Calculations on NbSeS [Pnma] with r2SCAN+D4 (remark: the magnetic order is undecided) yield a net magnetic moment μ of 0.28 μB/atom.
With r2SCAN+U, we obtain for Mn₃NiMgO₈ [#166] an elastic shear modulus of 74 GPa and a Young's modulus of 184 GPa.
With PBEsol, we obtain for HgCa₃N [#221] a formation enthalpy of -0.74 eV/atom.
Calculations on an As-on-Si substitution in Zn₂SiO₄ phase IV with r2SCAN, against HSE06's band edges yield a position of the defect's donor level below E_CBM of 1.13 eV and a deepest defect transition level, from the nearer of the VBM and CBM of 1.13 eV.
Calculations on MoSc₁₅Bi₁₆O₄₈ [#146] with r²SCAN yield a density of 7.36 g/cm³, an energy above the convex hull of competing phases of 54 meV atom⁻¹ and an E_coh of 5.46 eV/atom.
With r²SCAN, we obtain for AgRbO₂ [#63] an elastic shear modulus of 14 GPa and a Young's modulus of 36 GPa.
With an optimally tuned hybrid with spin-orbit coupling, we obtain for HfBiSrKO₆ [#216] a theoretical band-gap energy of 3.87 eV.
With r2SCAN+rVV10, we obtain for LiTi4N4 [I4/m] a net magnetic moment μ of 0.00 μB/atom.
With r²SCAN, we obtain for the (110) surface of Fe5Ni2 [I4/mmm] (slab: large) a C adsorption energy (r2SCAN) of 1.53 eV, an O adsorption energy (r2SCAN) of -1.17 eV and an E_ads(C) − E_ads(O) (r2SCAN) of 2.70 eV.
With r2SCAN+rVV10, we obtain for AlZr3N2 [P63/mmc] a density of 6.14 g/cm³, an energy above the convex hull of competing phases of 48 meV atom⁻¹, an E_coh of 6.71 eV/atom and a N(E_F) of 0.38 per eV per atom.
With RPBE, we obtain for the (0001) surface of hexagonal Sb2Te [P-3m1] a RPBE E_ad(CO) of 0.00 eV, a RPBE E_ad(COOH) of 0.82 eV and a DFT-RPBE adsorption energy of CO relative to that of COOH of -0.81 eV.
Calculations on Ga₃Sr₃Ge₂SbO₁₄ [#150] with an estimate of Ce³⁺'s light (PBEsol ΔSCF and a learned potential's force constants, scaled to measurement) yield an estimated E_em (Ce³⁺, 5d→4f) of 2.93 eV.
With r²SCAN, we obtain for the (0001) surface of Mn4FeGe3 [P-31m] a H adsorption energy (r2SCAN) of -0.54 eV.
Calculations on HfMg₄N₄ [#63] with r²SCAN yield an atomic volume of 12.9 Å3/atom.
Calculations on Sc35CuSb18P18 [P3m1] with r²SCAN yield a density of 4.61 g/cm³, an energy above the convex hull of competing phases of 46 meV atom⁻¹, an E_coh of 4.82 eV/atom and a N(E_F) of 0.29 per eV per atom.
Calculations on NbV3O8 [Amm2] with r2SCAN+U yield an atomic volume of 10.5 Å3/atom.
With PBE0, we obtain for WV₇Ca₁₂O₃₂ [#1] a density of 3.80 g/cm³ and an energy above the convex hull of competing phases of 31 meV atom⁻¹.
With the study of doping limits (r2SCAN, against HSE06's band edges), we obtain for PbCaSr [#62] an E_C − E_F at the n-type doping limit of -0.62 eV and an E_F − E_V at the p-type doping limit of -0.73 eV.
With r²SCAN, we obtain for EuGdPd2P2 [P63/mmc] a bulk modulus K of 102 GPa.
Calculations on the CaGeI₄(40-1) surface [#12] with r2SCAN+rVV10 yield a surface energy σ of 0.20 J/m2.
Calculations on dhcp La [P63/mmc] with r²SCAN yield a density of 6.19 g/cm³, an energy above the convex hull of competing phases of 0 meV atom⁻¹, an E_coh of 3.93 eV/atom and a N(E_F) of 1.63 per eV per atom. When it is measured, the density is 6.145 g/cm³ (at STP) and the cohesive energy is 435 kJ/mol, or 4.51 eV per atom (298 K, enthalpy of atomisation).
Calculations on Zr₇HfBa₈O₂₄ [#139] with r²SCAN yield an atomic volume of 14.8 Å3/atom.
With r²SCAN, we obtain for Fe₃Ca₃N₅ [#1] an atomic volume of 13.1 Å3/atom.
With the study of adsorption in HSE06+D4 (starting from r2SCAN+rVV10's structures), we obtain for the AlCd₂AgTe₄(102) surface [#121] (remark: at this coverage) a HSE06-D4 E_ad of H of 0.79 eV.